DFT results

HSE06+D3 run on tetragonal Cd2SnS4 (space group No. 121) finished: computed smallest direct gap = 2.70 eV, ρ_calc = 4.43 g/cm^3, energy above the lowest-energy combination of other phases = 50 meV per atom
HSE06 run on monoclinic BiSF (space group No. 11) finished: computed smallest direct gap = 2.29 eV
HSE06 run on monoclinic BeNiF6 (space group No. 14) finished: computed smallest direct gap = 3.64 eV
HSE06 run on RbInBr2 (space group I41/amd) finished: computed smallest direct gap = 3.06 eV
HSE06 run on CaBeO2 (space group P3121) finished: computed smallest direct gap = 7.13 eV
HSE06 run on tetragonal calcium fluoride hydride (space group No. 131) finished: computed smallest direct gap = 5.37 eV
HSE06 run on Ca2IrH5 (space group I4mm) finished: computed smallest direct gap = 1.59 eV
HSE06 run on trigonal TlBiCl6 (space group No. 149) finished: computed smallest direct gap = 3.16 eV
r²SCAN run on monoclinic Pb3ZnTiGe4O14 (space group No. 5) finished: computed smallest direct gap = 3.04 eV
HSE06 run on orthorhombic Ca2PdF6 (space group No. 64) finished: computed smallest direct gap = 3.84 eV
HSE06 run on Na3ScBr6 (space group P-31c) finished: computed smallest direct gap = 4.87 eV, ρ_calc = 3.20 g/cm^3, energy above the lowest-energy combination of other phases = 0 meV per atom
HSE06 run on Ga2S3 (space group Cmc21) finished: computed smallest direct gap = 2.72 eV; vs expt.: Ga2S3 (Cc): band gap 3.4 eV
r²SCAN+rVV10 run on orthorhombic BeB2C2 (space group No. 59) finished: computed smallest direct gap = 0.93 eV
r²SCAN run on LiCaH3 (space group Pm-3m) finished: computed smallest direct gap = 2.93 eV
r²SCAN run on Lu2O2S (space group P63/mmc) finished: computed smallest direct gap = 3.38 eV; vs expt.: Lu2O2S (P-3m1): band gap 4.48 eV (powder, diffuse reflectance)
HSE06 run on orthorhombic Pt2TeSeS2 (space group No. 26) finished: computed smallest direct gap = 1.13 eV
HSE06 run on rhombohedral sodium magnesium hydride (space group No. 167) finished: computed smallest direct gap = 4.85 eV
HSE06 run on half-Heusler HfIrSb (space group No. 216) finished: computed smallest direct gap = 1.74 eV
HSE06 run on Cu2ZrBr6 (space group C2) finished: computed smallest direct gap = 2.86 eV
r²SCAN+rVV10 run on monoclinic MnBrCl (space group No. 14) finished: computed smallest direct gap = 3.15 eV
HSE06 run on tetragonal Rb3Cd2Br2F5 (space group No. 139) finished: computed smallest direct gap = 4.49 eV
HSE06 run on cubic barium aluminum niobate (space group No. 225) finished: computed smallest direct gap = 4.48 eV
HSE06 run on triclinic LiAu(IO3)4 (space group No. 2) finished: computed smallest direct gap = 3.06 eV
HSE06 run on hexagonal germanium(II) selenide (space group No. 186) finished: computed smallest direct gap = 2.33 eV; vs expt.: GeSe (orthorhombic layered, Pnma): smallest direct gap 1.21 eV (300 K, photoreflectance)